Computed values

Ga8Si3GeO4 [C2], +3% biaxial strain in the (100) plane by r2SCAN -> density of states within about 0.4 eV of the Fermi level 0.081 states/eV per atom, energy relative to the unstrained cell 15.88 meV/atom, mean in-plane stress, positive in tension 4.894 GPa
Y6Si2PTe3 [C2/m] by PBEsol -> density of states within about 0.4 eV of the Fermi level 0.251 states/eV per atom
Co3Ag6Sn2Bi [No. 156] by r2SCAN+rVV10 -> density of states within about 0.4 eV of the Fermi level 0.464 states/eV per atom, spin polarisation near the Fermi level -29.46 %, largest spin moment on one atom 1.794 μB
Hf3TaS2Te5Se [No. 6] by r2SCAN+D3(BJ) -> density of states within about 0.4 eV of the Fermi level 0.364 states/eV per atom
Ba2La2CuAgO8 [No. 38] by PBEsol -> density of states within about 0.4 eV of the Fermi level 0.248 states/eV per atom
HfTiAg10 [No. 139] by BEEF-vdW -> density of states within about 0.4 eV of the Fermi level 0.581 states/eV per atom
Ge3Si5C8 [No. 156] by LDA -> density of states within about 0.4 eV of the Fermi level 0.214 states/eV per atom
PdSn3 [No. 64], +2% biaxial strain in the (100) plane by PBEsol -> density of states within about 0.4 eV of the Fermi level 0.374 states/eV per atom, mean in-plane stress, positive in tension 2.990 GPa
Ag3GeS4 [Pmn21], +2% uniaxial strain along [001] by r2SCAN-L -> density of states within about 0.4 eV of the Fermi level 0.615 states/eV per atom
BaCaIr3Rh [No. 166] by SG4 -> density of states within about 0.4 eV of the Fermi level 1.077 states/eV per atom
WMoC [No. 29], +1.6% uniaxial strain along [001] by PBEsol -> density of states within about 0.4 eV of the Fermi level 0.516 states/eV per atom, energy relative to the unstrained cell 3.700 meV/atom, uniaxial stress, positive in tension 6.412 GPa
MnPd11 [Immm], -1.6% biaxial strain in the (001) plane by PBEsol (remark: not the ground state) -> density of states within about 0.4 eV of the Fermi level 1.440 states/eV per atom, spin polarisation near the Fermi level 9.84 %, largest spin moment on one atom 3.832 μB, energy relative to the unstrained cell 4.223 meV/atom, mean in-plane stress, positive in tension -3.010 GPa
In4HgTe3 [No. 65] by HSE06 -> density of states within about 0.4 eV of the Fermi level 0.320 states/eV per atom
HfV [No. 221], spins tetrahedral by WC -> density of states within about 0.4 eV of the Fermi level 1.326 states/eV per atom, largest spin moment on one atom 1.530 μB, energy relative to the parallel start -85.32 meV per V atom
CrN (chromium nitride) [No. 139], -3% uniaxial strain along [100] by PBEsol+SOC -> density of states within about 0.4 eV of the Fermi level 0.730 states/eV per atom, largest spin moment on one atom 2.066 μB, largest orbital moment on one atom, in size 0.028 μB [experiment: unstrained CrN (orthorhombic antiferromagnetic, Pnma): ordered moment 2.36 μB (for Cr, neutron diffraction)]
Lu6TaO12 [No. 148], -2% biaxial strain in the (0001) plane by optPBE-vdW -> density of states within about 0.4 eV of the Fermi level 0.452 states/eV per atom
Ge3Bi2Se3Te3 [No. 160] by SCAN+rVV10 -> density of states within about 0.4 eV of the Fermi level 0.211 states/eV per atom
NbMoS4 [No. 164], on the lattice of NbMoSe4 by rev-vdW-DF2 -> density of states within about 0.4 eV of the Fermi level 0.393 states/eV per atom
Zr2FeIn3 [No. 194] by r2SCAN (remark: not the ground state) -> density of states within about 0.4 eV of the Fermi level 0.582 states/eV per atom, spin polarisation near the Fermi level -37.49 %
TaW3S5Te3 [P3m1], -0.75% biaxial strain in the (0001) plane by rMS-RPBEl -> density of states within about 0.4 eV of the Fermi level 0.229 states/eV per atom
LiRuO3 [No. 161] by mTASK -> density of states within about 0.4 eV of the Fermi level 0.563 states/eV per atom
WCrPt6 [No. 25] by HSE06 -> density of states within about 0.4 eV of the Fermi level 0.532 states/eV per atom, largest spin moment on one atom 3.487 μB
Sr3Fe2SnS9 [No. 164] by r2SCAN -> density of states within about 0.4 eV of the Fermi level 0.550 states/eV per atom, spin polarisation near the Fermi level -17.03 %, largest spin moment on one atom 2.857 μB
Hf2Zr2Pt3Au [P1] by PBEsol -> density of states within about 0.4 eV of the Fermi level 0.822 states/eV per atom, energy relative to the I4mm order -8.340 meV/atom